Relaxed structures from a DFT study of Mo on Y's site in YOF (R-3m)

They can include metastable forms and reference structures, such as a clean host or a free molecule. Learned potentials proposed many of the starting structures, and made any amorphous part.

A periodic cell (F22MoO22Y21, charge -3, atomic moments summing to 1.9 μB), relaxed in r2SCAN with forces of up to 0.19 eV/Å left:
66
Lattice="7.5924 -6.5752 0 -7.5924 -2.1917 6.2998 -1.8981 -7.6711 -6.2998" pbc="T T T"
F 0.056 -8.813 -5.683
Y 3.765 -13.13 -4.529
Y -1.831 -9.867 -4.502
Y 1.857 -9.826 -4.505
O -1.958 -7.641 -4.203
O 0.073 -11.083 -4.043
O 3.819 -10.931 -4.021
Mo -1.131 -8.114 -2.371
O -3.977 -6.494 -2.351
O 0.018 -13.187 -2.284
O 1.992 -9.909 -2.258
O 5.688 -9.817 -2.305
O -1.987 -10.057 -2.234
O 0.124 -6.393 -2.219
Y 0.026 -10.935 -1.787
Y 1.881 -7.698 -1.804
Y -3.838 -10.97 -1.725
Y 3.837 -11.016 -1.733
Y -5.657 -7.678 -1.726
Y 5.675 -7.66 -1.723
Y -0.027 -4.336 -1.703
F -5.691 -12.074 -0.686
F -1.868 -12.112 -0.673
F -7.595 -8.791 -0.664
F 3.794 -8.748 -0.687
F -0.01 -2.16 -0.666
F 1.844 -12.044 -0.632
F -3.985 -8.863 -0.613
F 0.009 -8.783 -0.621
F 1.978 -5.458 -0.644
F -1.9 -5.258 -0.579
F -1.897 -14.222 0.674
F -3.753 -11.014 0.664
F -0.026 -10.936 0.685
F 1.875 -7.695 0.658
F 5.646 -7.692 0.66
F -5.719 -7.616 0.718
F -3.878 -4.372 0.697
F 0.062 -4.387 0.716
F 3.851 -4.384 0.68
F -1.887 -7.636 0.818
Y -1.908 -12.051 1.722
Y 3.785 -8.791 1.712
Y -3.744 -8.721 1.677
Y -0.036 -8.746 1.731
Y -5.736 -5.473 1.741
Y -1.895 -5.486 1.711
Y 1.917 -5.525 1.73
Y -7.561 -8.816 1.799
O -5.551 -9.836 2.225
O -1.897 -9.861 2.295
O 1.853 -9.856 2.293
O 0.017 -6.568 2.313
O 3.777 -6.632 2.263
O -7.618 -6.528 2.301
O -3.822 -6.532 2.303
O -1.945 -3.307 2.267
O -0.013 -8.758 4.014
O -3.772 -8.742 3.997
O -5.696 -5.458 4.028
O -1.891 -5.505 4.013
O -3.84 -2.216 3.975
Y -3.798 -6.574 4.569
Y 0.018 -6.561 4.589
Y -5.709 -3.277 4.566
F -1.889 -7.673 5.61

A periodic cell (F22MoO22Y21, atomic moments summing to 2.8 μB), relaxed in r2SCAN with forces of up to 0.23 eV/Å left:
66
Lattice="7.5924 -6.5752 0 -7.5924 -2.1917 6.2998 -1.8981 -7.6711 -6.2998" pbc="T T T"
F -0.034 -8.757 -5.6
Y 1.902 -9.859 -4.582
Y -1.886 -9.847 -4.557
Y 3.763 -13.128 -4.542
O 3.811 -10.924 -4.064
O -0.017 -10.954 -3.999
O 1.894 -7.659 -4.006
O -1.929 -7.653 -3.909
O -0.003 -13.151 -2.291
O -5.69 -9.87 -2.296
O 1.935 -9.879 -2.345
O 5.714 -9.857 -2.305
O -3.928 -6.482 -2.334
O -1.826 -9.73 -2.243
O -0.084 -6.722 -2.242
Y 3.804 -10.963 -1.753
Mo -1.85 -7.709 -1.813
Y -3.79 -10.932 -1.732
Y 0.042 -10.942 -1.722
Y -5.688 -7.656 -1.742
Y 1.905 -7.714 -1.722
Y 5.703 -7.665 -1.747
Y -0.015 -4.417 -1.721
F -3.747 -8.705 -0.792
F -1.909 -5.53 -0.773
F -5.687 -12.041 -0.684
F -1.906 -12.022 -0.722
F -7.596 -8.782 -0.676
F 3.807 -8.757 -0.68
F 1.862 -5.511 -0.738
F 0.008 -2.214 -0.682
F 1.881 -12.012 -0.637
F 0.291 -8.958 -0.544
F -1.819 -7.712 0.52
F -1.883 -14.262 0.684
F -3.797 -10.905 0.656
F -5.678 -7.688 0.664
F 5.733 -7.652 0.695
F 1.949 -7.626 0.723
F -3.74 -4.379 0.684
F -0.013 -4.4 0.673
F 3.762 -4.388 0.669
F -0.022 -11.066 0.755
Y -1.88 -12.061 1.734
Y -7.596 -8.794 1.739
Y -3.779 -8.769 1.709
Y 0.015 -8.777 1.713
Y 3.809 -8.762 1.735
Y -5.687 -5.499 1.736
Y -1.882 -5.485 1.713
Y 1.896 -5.488 1.744
O -1.891 -9.851 2.279
O 1.914 -9.879 2.278
O -7.573 -6.654 2.335
O -3.764 -6.591 2.26
O -0.011 -6.59 2.287
O 3.79 -6.587 2.281
O -1.845 -3.271 2.314
O -3.789 -8.772 3.99
O 0.012 -8.775 4.01
O -5.687 -5.494 4.004
O -1.903 -5.469 3.994
Y -3.786 -6.585 4.547
Y -0.003 -6.579 4.56
Y -5.691 -3.296 4.551
F -1.901 -7.662 5.605

A periodic cell (F22MoO22Y21, charge -5, atomic moments summing to 1.6 μB), relaxed in r2SCAN with forces of up to 0.41 eV/Å left:
66
Lattice="7.5924 -6.5752 0 -7.5924 -2.1917 6.2998 -1.8981 -7.6711 -6.2998" pbc="T T T"
F 0.07 -8.831 -5.678
Y 1.897 -9.844 -4.581
Y 3.894 -13.138 -4.466
Y -1.909 -9.951 -4.544
O -1.873 -7.838 -4.267
O 3.717 -10.886 -4.053
O 0.041 -10.987 -4.033
O 1.945 -7.695 -4.033
O -1.89 -10.088 -2.359
Mo -1.905 -6.726 -2.4
O -0.008 -13.156 -2.277
O -5.718 -9.901 -2.31
O 1.888 -9.89 -2.328
O 5.686 -9.709 -2.212
O 0.205 -6.553 -2.235
O 3.734 -6.608 -2.243
O -4.021 -6.546 -2.2
Y 3.877 -10.983 -1.764
Y 5.696 -7.561 -1.755
Y -0.099 -4.416 -1.75
Y -3.758 -10.91 -1.714
Y -0.017 -10.94 -1.716
Y -5.723 -7.709 -1.696
Y 1.886 -7.736 -1.731
F -5.66 -12.078 -0.69
F -7.603 -8.794 -0.686
F 3.74 -8.799 -0.662
F 0.014 -2.188 -0.666
F -1.886 -12.093 -0.643
F 1.828 -11.996 -0.624
F -3.981 -8.866 -0.59
F 0.156 -8.877 -0.586
F 1.949 -5.43 -0.633
F -1.907 -5.461 -0.503
F -1.876 -14.226 0.582
F 5.621 -7.738 0.64
F -3.762 -10.997 0.674
F -0.062 -10.971 0.72
F -1.91 -7.704 0.748
F -5.725 -7.614 0.701
F 1.926 -7.636 0.695
F -3.82 -4.393 0.693
F 0.015 -4.406 0.697
F 3.819 -4.386 0.676
Y -3.744 -8.758 1.74
Y 3.783 -8.785 1.722
Y -0.105 -8.749 1.732
Y 1.963 -5.484 1.736
Y -5.706 -5.445 1.732
Y -1.901 -12.197 1.823
Y -7.667 -8.74 1.806
Y -1.901 -5.597 1.794
O -1.922 -9.948 2.281
O 1.867 -9.841 2.271
O -3.866 -6.553 2.287
O 3.782 -6.633 2.31
O -7.514 -6.481 2.281
O 0.087 -6.541 2.263
O -1.953 -3.33 2.27
O 0.074 -8.81 4.033
O -5.662 -5.468 4.021
O -1.888 -5.406 4.061
Y -3.753 -6.612 4.546
Y -0.049 -6.604 4.527
Y -5.68 -3.323 4.574
F -1.88 -7.664 5.678
